Computed values

With HSE06, we obtain for a sheet of SnSSe (space group P3m1) (3 layers) a computed smallest direct gap of 1.897 eV.
Calculations on the (110) surface plane of cubic Li2S (film thickness 10.1 Å) with PBE yield a computed smallest direct gap of 3.474 eV.
Calculations on the (11-20) surface plane of rhombohedral ZnMgO2 (space group R3m, #160) (film thickness 6.5 Å) with WC yield a computed smallest direct gap of 2.107 eV. Experiment gives ZnMgO2 (alloy, P63mc) a band gap of 4.5 eV (film).
Calculations on the (001) surface plane of monoclinic NaSb (space group P21/c, #14) (film thickness 5.5 Å) with PBEsol yield a computed smallest direct gap of 1.186 eV. In the lab, bulk NaSb (monoclinic, P21/c) shows a band gap of 0.8 eV (approximate).